First-principles data

| Formula | Space group | Case | Method | Remark | Computed band gap [eV] | observed |
|---|---|---|---|---|---|---|
| Mn-Pt-Li compound MnPt2Li | Fm-3m, cubic | - | PBEsol+SOC | not the ground state | 0.00 | - |
| monoclinic aluminum niobate | - | [100]–[010] shear strain: +3% | DD-RSH-CAM | - | 6.80 | - |
| Lu5Se4O | I4/mmm, tetragonal | - | DFT-HSE06 | - | 0.00 | - |
| C34H16 | P21/c, monoclinic | - | HSE06+D3 | - | 2.00 | - |
| zinc germanate | R-3, rhombohedral | - | DFT-HSE06 | - | 4.05 | band gap = 4.68 eV |
| ilmenite-type magnesium metagermanate | - | - | rev-vdW-DF2 | - | 3.81 | MgGeO3 (Pbca): optical gap = 5.68 eV (polycrystal, 295 K, diffuse reflectance) |
| Sr3PSb | Pmmn, orthorhombic | - | DFT-HSE06 | - | 1.39 | - |
| YScAu2Cd2 | P4/mmm | +1.5% biaxial strain in the (110) plane | DFT-r2SCAN | - | 0.00 | - |
| KLiSeO4 | Imm2 | Imm2 order | DFT-PBEsol | doubtful: a missing or small moment may come from starting with too little spin, or none | 0.00 | - |
| strontium molybdenum silver oxide (Sr2MoAgO6) | C2/m, monoclinic | in the Ba2MoAgO6 lattice | optB88-vdW | - | 0.00 | - |
| Li2BaGeSSe3 | P1, triclinic | - | DFT-HSE06 | - | 2.52 | - |
| GaAlZn2Ag2Se6 | P1, triclinic | - | mTASK | - | 1.61 | - |
| Fe-Co-Ga compound FeCoGa | P3m1, trigonal | - | TASK | - | 0.00 | - |
| BiTiO3 | P63/mmc | on the lattice of GdTiO3 | DFT-HSE06 | - | 0.00 | - |
| Mn-Pt-Cu-Ag compound Mn4Pt2CuAg | C222, orthorhombic | under biaxial strain of +2% in the (001) plane | DFT-HSE06 | - | 0.00 | - |
| Rb2Cs2TeSe | Aem2, orthorhombic | - | DFT-PBEsol | doubtful: it relaxed to a cell whose proportions differ from the given one's by over 8% | 1.85 | - |
| Be3Zn3Se4Te2 | P3m1 | - | DFT-HSE06 | - | 2.01 | - |
| magnesium gallium oxide (Mg3Ga2O6) | R3m, rhombohedral | in the Mg3In2O6 lattice | GW (G0W0@HSE06) | - | 3.66 | - |
| Pt-Pd compound PtPd15 | P-6m2, hexagonal | in the PtAu15 lattice | DFT-r2SCAN | - | 0.00 | - |
| Si4Se5S | C2/m, monoclinic | - | optB86b-vdW | - | 0.00 | - |
| Ti-Mn-In compound Ti2MnIn | P4/mmm, tetragonal | - | DFT-HSE06 | - | 0.00 | - |
| zinc telluride | P63/mmc, hexagonal | 2 GPa | DFT-r2SCAN | - | 0.00 | ZnTe (zincblende, F-43m) at ambient pressure: band gap = 2.3 eV |
| lead strontium oxide (PbSr4O5) | C2/m, monoclinic | in the BaSr4O5 lattice | DFT-r2SCAN | - | 3.24 | - |
| Zr-Fe-Ni-Bi compound Zr4FeNiBi2 | Pm, monoclinic | - | DFT (LDA) | - | 0.00 | - |